DFT results

According to r2SCAN+D3(BJ), CH4N2O (Pnma) has a volume of 7.9 Å³/atom.
At the r2SCAN meta-GGA level, KAgC2N2 (R-3m) shows a volume of 23.1 Å³/atom. When KAgC2N2 (P-31c) is measured, the volume is 23.02 Å³/atom (diffraction).
At the DFT (PBEsol) level, BaAg2Pd (Cmcm) shows a volume of 23.8 Å³/atom.
At the OFR2 level, TiNb3CN3 (P3m1) (-0.8% biaxial strain in the (0001) plane) shows a volume of 10.6 Å³/atom.
According to DFT (PBEsol), GdScPb (I4/mmm) has a volume of 26.8 Å³/atom.
At the r2SCAN meta-GGA level, NaAgGaBO4 (I-4) shows a volume of 10.9 Å³/atom.
At the DFT (PBEsol) level, C15 TiCr2 (external pressure of 8 GPa) shows a volume of 12.5 Å³/atom. In the lab, TiCr2 (P63/mmc) at ambient pressure shows a volume of 14.05 Å³/atom (diffraction).
At the DFT (PBEsol) level, Y5Mo2O12 (C2/m) (uniaxially strained by -1.5% along [100]) shows a volume of 12.9 Å³/atom. Experimentally, unstrained Y5Mo2O12 (C2/m) has a volume of 13.10 Å³/atom (diffraction).
According to DFT (PBEsol), FeCo2Ni2 (R3m) (-0.75% biaxial strain in the (0001) plane) has a volume of 10.4 Å³/atom.
According to GAM, K2AgCl (Cmcm) has a volume of 36.6 Å³/atom.
According to rev-vdW-DF2, MgScAl6 (P4/mmm) (-1% biaxial strain in the (001) plane) has a volume of 17.2 Å³/atom.
At the DFT (PBEsol) level, Zr2InN (P63/mmc) (+1.6% biaxial strain in the (0001) plane) shows a volume of 17.4 Å³/atom.
According to DFT (PBEsol), Ru5Rh (C2/m) ((001)-plane biaxial strain: -2.4%) has a volume of 12.9 Å³/atom.
According to DFT (PBEsol), Ca2TeF2 (P-3m1) has a volume of 20.3 Å³/atom.
At the DFT (PBEsol) level, Mo2In2C (P63/mmc) (-1% biaxial strain in the (0001) plane) shows a volume of 16.1 Å³/atom.
At the HSE06+D3 level, TiSn2S4Se2 (Cm) shows a volume of 23.6 Å³/atom.
According to BEEF-vdW, CaMgSb (I4/mmm) (uniaxially strained by -3% along [001]) has a volume of 26.8 Å³/atom.
At the DFT (PBEsol) level, Ba2SrSn2O7 (I4/mmm) (at 10 GPa) shows a volume of 14.0 Å³/atom.
At the PET-OMAD-S (machine-learned potential) level, Ca4N2HCl (R-3m) shows a volume of 16.9 Å³/atom.
At the PET-OMAD-S (machine-learned potential) level, Nb3ZnIn2 (P4/mmm) (external pressure of 12 GPa) shows a volume of 16.6 Å³/atom.
According to DFT (PBEsol), Sn2Pb7Si (Cm) has a volume of 37.0 Å³/atom.
According to r2SCAN meta-GGA, Mg2LaTaO6 (R-3) (+1% uniaxial strain along [11-20]) has a volume of 12.9 Å³/atom.
According to DFT (PBEsol), Fe2ZnSi (P4/mmm) (+4.5% uniaxial strain along [001]) has a volume of 11.1 Å³/atom.
At the HSE06 hybrid DFT level, ordered Si0.4Ge0.6 (R3m) (external pressure of 3 GPa) shows a volume of 20.9 Å³/atom.